{"compound": "Si: silicon with 1 In and 2 Si added, in charge state +2, structure f9dcdc", "method": "Our DFT code (PBEsol)", "energy from the start [eV]": -0.41}
{"compound": "LaRh", "space_group": "Cmcm", "method": "GGA-PBEsol", "magnetic moment [μB/atom]": 0.00}
{"compound": "4H-SiC, doped with 10^20.4 cm⁻³ Al, grown at 2100 °C with anion share 0.8", "method": "HSE06 defect energies in mass action", "remark": "in holes, at the solubility limit", "log10 of the doping limit per cm³": 19.15}
{"compound": "Tl knocked out of AlAs at −1.6% strain", "method": "VASP (LDA)", "displacement threshold [eV]": 12.6, "least electron energy that displaces [keV]": 698, "energy of the Frenkel pair [eV]": 5.81, "pair's relaxation volume [Å³]": -6.50}
{"compound": "Zn3S2F2", "space_group": "I-4m2", "method": "r²SCAN+rVV10", "magnetic moment [μB/atom]": 0.00}
{"compound": "SrBr2·2H2O", "space_group": "C2/c", "method": "r²SCAN+rVV10", "density [g/cm³]": 3.61, "energy above competing phases [meV/atom]": -3, "cohesive energy [eV/atom]": 3.77}
{"compound": "MnV2O7", "space_group": "R-3", "method": "r²SCAN+U", "theoretical least direct gap [eV]": 2.54}
{"compound": "BaCaSb", "space_group": "I4/mmm", "method": "r²SCAN+rVV10", "magnetic moment [μB/atom]": 0.00}
{"compound": "Ho2Pt", "space_group": "Pnma", "method": "r2SCAN meta-GGA", "density [g/cm³]": 11.94, "energy above competing phases [meV/atom]": -25, "states at Fermi level [per eV per atom]": 0.88}
{"compound": "SnMo6Se8", "space_group": "R-3", "method": "r²SCAN+rVV10", "formation energy [eV/atom]": -0.57}
{"compound": "Pb3Bi", "space_group": "Pm-3m", "method": "r²SCAN+rVV10", "density [g/cm³]": 11.20, "energy above competing phases [meV/atom]": 22, "cohesive energy [eV/atom]": 2.94, "states at Fermi level [per eV per atom]": 0.51}
{"compound": "sulvanite Cu3VS4", "space_group": "P-43m", "method": "r²SCAN+rVV10", "volume [Å³/atom]": 19.0, "lab value": "volume = 19.59 Å³/atom (diffraction)"}